compound, space group, system, observed, functional, remark, calculated Eg (direct) [eV]
ordered AgInSe0.5Te1.5, "C2, monoclinic", -2.4% isotropic strain within the (001) plane, -, DFT (PBE), doubtful: the gap is so narrow that the bands may be crossed or inverted, 0.093
ordered In0.5Al0.5N, "P3m1, trigonal", 10 GPa, "In0.5Al0.5N (alloy, wurtzite, P63mc): optical gap 2.56 eV (film, sputtered on sapphire, degenerate n-type 10^20-10^21 cm-3, Burstein-Moss shifted)", HSE06@PBE, -, 2.248
Bi2 Te3, "R-3m, rhombohedral", -2.25% isotropic strain within the (0001) plane, unstrained Bi2 Te3 (R-3m): smallest direct gap 0.18 eV, PBE+D3(BJ), -, 0.371
hexagonal ZnSe, -, -, band gap 2.8 eV (wurtzite), DFT-LDA, -, 0.918
ordered Mg0.5Cd0.5Te0.75Se0.25, "C2, monoclinic", -, -, PW91, -, 1.575
Be2C, Fm-3m, +1.6% biaxial strain in the (110) plane, -, HSE06@PBE, -, 4.720
ordered CdSe0.5Te0.5, "P3m1, trigonal", -, -, DFT (PBEsol), -, 0.253
ScCu2InO4, P-3m1, -, -, DFT (PBEsol), -, 0.879
zinc-blende AlSb, -, -, smallest direct gap 2.39 eV (extrapolated to 0 K), PBE0@PBE, -, 2.567
Se6 Si2 Sn1, "C2, monoclinic", -, -, HSE06@PBE, -, 1.693
Li8 O6 Pb1, "R-3, rhombohedral", +1.6% [0001] uniaxial strain, -, DFT (PBEsol), -, 2.563
ferroelectric orthorhombic HfO2, -, -, HfO2 (phase not stated): smallest direct gap 5.9 eV, mBJ, -, 6.273